With DFT (r2SCAN), we obtain for tetragonal Na₂MnSnTe₄ in P4̄, tetragonal (remark: doubtful: it relaxed to a cell whose proportions differ from the given one's by over 8%) a hole mass (harmonic mean over directions) of 1.380 m_e, a shear modulus (Hill average) of 5.09 GPa, a Young's modulus (Hill average) of 14.04 GPa, a highest zone-centre vibration of the computed cell of 204.2 cm⁻¹, a largest spin moment on one atom of 4.467 μB and a Poisson's ratio (Hill average) of 0.379.
Calculations on tetragonal SrPdZn₃ in I4mm, tetragonal with AM05 yield a formation energy of -0.32 eV per atom.
Calculations on trigonal MgYCu₂Si₂ in P3̄m1, trigonal with DFT (r2SCAN) yield a resistivity from phonons at 300 K (in the basal plane) of 22.68 μΩ cm, a resistivity from phonons at 300 K (along c) of 22.38 μΩ cm, an electron-phonon coupling constant λ of 0.460 and an electrons' mean free path at 300 K of 7.291 nm.
Experiment gives unstrained Sb2Se3 (orthorhombic, Pnma) a smallest direct gap of 1.17 eV (298 K). With sX-LDA, we obtain for antimonselite (Sb₂Se₃) (-3% biaxial strain in the (010) plane) a calculated smallest direct gap of 1.077 eV.
Calculations on monoclinic ZrWGe₂Si₂ in C2/m, monoclinic with PET-OMAD-S (machine-learned potential) yield a shear modulus (Hill average) of 96.65 GPa, a Young's modulus (Hill average) of 237.1 GPa, a Poisson's ratio (Hill average) of 0.226, a longitudinal speed of sound in a polycrystal of 5.689 km/s, a transverse speed of sound in a polycrystal of 3.384 km/s and an elastic Debye temperature of 446.2 K.
Experiment gives InP (F-43m) a volume of 25.03 Å³/atom (diffraction). Calculations on NaCl-type InP with hybrid DFT (HSE06) yield a volume of 20.5 Å³ per atom.
Calculations on orthorhombic SrRuNi in Imma, orthorhombic with HISS yield a calculated band gap of 0.00 eV.
Calculations on LiFeZrSnO6 in R3 with DFT (r2SCAN) (remark: not the ground state) yield a magnetic moment of 0.50 μB per atom.
With DFT (LDA), we obtain for hexagonal Sc₃ZnC in P6₃/m, hexagonal a density of states within about 0.2 eV of the Fermi level of 0.766 states/eV per atom.
Calculations on monoclinic ScGaAl₂N₄ in P2/m, monoclinic with TASK yield a hole mass (harmonic mean over directions) of 0.567 m_e.
With DFT (r2SCAN), we obtain for CdHg3ZnS5 in R3m an electron effective mass of 0.06 electron masses.
With hybrid DFT (HSE06), we obtain for BeZnGeTe4 in I-4 (remark: without LO-TO splitting) a highest zone-center phonon of 456 cm⁻¹.
With DFT (r2SCAN), we obtain for LaSnN2I in P21/m (at 2 GPa) (remark: without LO-TO splitting) a highest zone-center phonon of 687 cm⁻¹.
Calculations on Mo2O3 in R-3c (+0.5% uniaxial strain along [11-20]) with DFT (PBEsol) yield a density of states within about 0.2 eV of the Fermi level of 0.158 states/eV per atom, an energy relative to the unstrained cell of 0.256 meV/atom and a uniaxial stress, positive in tension of 1.537 GPa.
With PET-MAD-S 1.6+D3(BJ) (machine-learned potential), we obtain for tetragonal CuGa₂AsS₂ in I4̄m2, tetragonal (+1% uniaxial strain along [100]) a lowest optical phonon at the zone centre (negative if imaginary) of 71.67 cm⁻¹.
Calculations on rhombohedral Sr₂CuGa in R3m, rhombohedral with HISS (remark: doubtful) yield a mean Fermi velocity of 3.903 10⁵ m/s.
Calculations on trigonal Ga₆N₂P₃As in P3m1, trigonal with DFT (r2SCAN) yield a volume of 17.6 Å³ per atom.
Experimentally, BaCaC2O6 (P21/m) has a volume of 13.32 Å³/atom (diffraction). With MACE-MPA-0+D3(BJ) (machine-learned potential), we obtain for barytocalcite BaCaC₂O₆ a volume of 13.5 Å³ per atom.
Calculations on monoclinic TiSnS₃Se in Pm, monoclinic with HSE06+D3(BJ) (remark: doubtful) yield a calculated smallest direct gap of 1.080 eV.
When SrSe (Fm-3m) is measured, the volume is 30.23 Å³/atom (diffraction). With PBE0, we obtain for hexagonal SrSe in P6₃/mmc, hexagonal a volume of 31.2 Å³ per atom.
With DFT (PBEsol), we obtain for GaAlBSb3 in Imm2 a volume of 24.9 Å³ per atom.
Calculations on cubic Ni₇Ge in Fm3̄m, cubic (+2.4% biaxial strain in the (001) plane) with r²SCAN+rVV10 yield a volume of 10.9 Å³ per atom.
With hybrid DFT (HSE06), we obtain for tetragonal ZrTiAs in I4/mmm, tetragonal (at 5 GPa) a lowest optical phonon at the zone centre (negative if imaginary) of 123.9 cm⁻¹.
With PBEsol+D3(BJ), we obtain for Cd4HgS3Te2 in R3m (+2.25% shear strain between [11-20] and [1-100]) an energy relative to the unstrained cell of 0.576 meV/atom and a shear stress of 0.333 GPa.
With mBEEF, we obtain for B2NP in P-4m2 a formation energy of -0.42 eV per atom.
With hybrid DFT (HSE06), we obtain for trigonal LiInRuH₆ in P312, trigonal a calculated band gap of 2.93 eV.
With r²SCAN+SOC, we obtain for trigonal LaCuS₂ in P3m1, trigonal (+2.25% shear strain between [0001] and [1-100]) an energy relative to the unstrained cell of 0.786 meV/atom and a shear stress of 0.502 GPa.
Calculations on tetragonal Na₄Be₄AsP₃ in I4mm, tetragonal (at 3 GPa) with DFT (r2SCAN) yield a lowest optical phonon at the zone centre (negative if imaginary) of 146.4 cm⁻¹, a mean electronic relative permittivity of 6.807 and a long-wavelength refractive index (mean over directions) of 2.609.
With DFT (r2SCAN), we obtain for hexagonal Zr₃Ti₃Ge₂Sb in P6̄2m, hexagonal a density of states within about 0.2 eV of the Fermi level of 0.421 states/eV per atom.
With hybrid DFT (HSE06), we obtain for trigonal In₄AsSb₃ in P3m1, trigonal a volume of 33.4 Å³ per atom.
Calculations on Sr2Ca2Zn2BiAs3 in Cm with DFT (r2SCAN) yield a formation energy of -1.09 eV per atom.
Calculations on monoclinic Ca₃Sn₂PbTe₆ in C2/m, monoclinic with optB88-vdW yield a volume of 33.0 Å³ per atom.